formula & space group & system & theory & remark & result & measured \\
\hline
AgPSe & Pnma & +1.6% biaxial strain in the (001) plane & HSE06 hybrid DFT & - & calculated band-gap energy 0.00 eV & - \\
Pt$_3$S$_3$Se$_2$Te & P3m1, trigonal & - & r2SCAN+D3(BJ) & doubtful: it includes the strain energy of another functional's geometry & E$_f$ 0.03 eV/atom & - \\
Ba2SrCu3As3 & R32 & R32 order with 58% unlike pairs & TM & doubtful: it includes the strain energy of another functional's geometry & E$_{rel}$ (reference: R32 ordering, 67% unlike pairs) -1.429 meV/atom & - \\
ordered Tl$_2$Cd$_{0.5}$Hg$_{0.5}$S$_2$ & P2/m, monoclinic & using the Tl$_4$CdHgSe$_4$ cell parameters & r2SCAN meta-GGA & - & median optical excitation energy 4.148 eV & - \\
Sr$_4$Ru$_2$CoNiSi$_4$ & P1, triclinic & - & r2SCAN meta-GGA & doubtful: a label or description may not fit the structure that was computed & c-axis lattice parameter 9.731 angstrom & - \\
Cr-Cu compound CrCu$_3$ & Pmmn, orthorhombic & - & DFT (PBEsol) & - & unit-cell edge length a 4.190 angstrom; unit-cell parameter b 5.236 angstrom; c-axis lattice parameter 4.419 angstrom; density 8.313 g cm⁻³; average nearest-neighbor distance ⟨d$_{NN}$⟩ 2.526 angstrom; smallest first-neighbour distance of copper 2.518 angstrom & - \\
Nb-Cu compound NbCu$_4$ & R-3m, rhombohedral & - & PET-OMat-S (machine-learned potential) & without LO-TO splitting & highest phonon wavenumber at q = 0 (without LO–TO splitting) 236 1/cm & - \\
CeZnIn & P63/mmc & - & DFT (PBEsol) & - & degree of spin polarisation around E$_F$ 56.06 %; largest atomic spin magnetic moment 0.654 μB & - \\
La$_2$Te$_2$HF & P-6m2, hexagonal & - & PET-MAD-S 1.6+D3(BJ) (machine-learned potential) & - & G$_H$ 44.11 GPa; Young's modulus (Voigt–Reuss–Hill average) 109.4 GPa; elastic stiffness constant C$_{11}$ 133.4 GPa; elastic stiffness constant C$_{12}$ 55.30 GPa; elastic stiffness constant C$_{13}$ 33.12 GPa; elastic stiffness constant C$_{33}$ 124.6 GPa & - \\
ordered In$_{0.4}$Ga$_{0.6}$P$_{0.8}$As$_{0.2}$ & Cm, monoclinic & - & DFT (PBEsol) & - & E$_f$ -0.29 eV/atom & - \\
B1 gallium(III) arsenide & - & - & HSEsol+SOC & - & volume per atom 18.4 A^3/atom & GaAs (F-43m): volume 22.59 Å³/atom (diffraction) \\
manganese cobalt boride Mn$_2$Co$_{21}$B$_6$ & Fm-3m, cubic & P = 6 GPa & r2SCAN meta-GGA & - & density of states within about 0.4 eV of the Fermi energy 0.920 states/eV per atom; degree of spin polarisation around E$_F$ -51.76 %; largest atomic spin magnetic moment 3.448 μB & - \\
La2Ni4CuSi3 & P-4m2 & -1.5% biaxial strain in the (110) plane & LAK & - & R(589 nm) 51.40 %; 589 nm refractive index 2.610; k at 589 nm 2.906; 193 nm refractive index 1.708; k at 193 nm 2.034 & - \\
ordered SnSe$_{0.75}$Te$_{0.25}$ & - & ultrathin sheet, using the Ge$_4$Se$_3$Te cell parameters & HSEsol & doubtful: the cells may differ in a second way, such as a distortion that only some of them made, so their differences needn't come from the stated change & valence band maximum below the vacuum level 3.82 eV & - \\
tantalum arsenide & I4$_1$md, tetragonal & uniaxial strain ε = +1% along [100] & HISS & - & calculated band-gap energy 0.00 eV & - \\
LaCo12B6 & R-3m & - & HSE06 hybrid DFT & - & calculated band-gap energy 0.00 eV & - \\
KHgN3O6 & R3 & - & vdW-DF-cx & - & E$_f$ -0.76 eV/atom & - \\
yttrium scandium aluminum nitride YScAlN$_3$ & Imm2, orthorhombic & - & AM05 & - & calculated band-gap energy 0.42 eV & - \\
In$_3$B$_3$As$_4$Sb$_2$ & P3m1, trigonal & - & r2SCAN+D3(BJ) & - & calculated band-gap energy 0.00 eV & - \\
Ba$_2$Cu$_2$AsSbF$_2$ & P4mm, tetragonal & - & HSE06 hybrid DFT & - & calculated band-gap energy 0.00 eV & - \\
FeSCl & C2/m, monoclinic & - & rev-vdW-DF2 & - & density of states within about 0.2 eV of the Fermi energy 0.488 states/eV per atom; degree of spin polarisation around E$_F$ -3.97 %; largest atomic spin magnetic moment 1.045 μB & - \\
ordered Hf$_2$In$_{0.5}$Ga$_{0.5}$N & P-6m2, hexagonal & - & PET-OMat-S (machine-learned potential) & - & compression modulus 147 GPa & - \\
GeSi$_4$C & P3m1, trigonal & - & DFT-LDA & - & density of states within about 0.4 eV of the Fermi energy 0.286 states/eV per atom & - \\
cobalt palladium silicide Co$_2$PdSi$_2$ & P4/mbm, tetragonal & ε$_{biax}$ = -2.4% in the (100) plane & r2SCAN meta-GGA & - & c-axis lattice parameter 2.563 angstrom; density 8.297 g cm⁻³; average nearest-neighbor distance ⟨d$_{NN}$⟩ 2.334 angstrom; smallest first-neighbour distance of silicon 2.300 angstrom; maximum distance from Si to its first-shell neighbors 2.839 angstrom; ε$_{zz}$ (z normal to the (100) plane) 2.148 % & - \\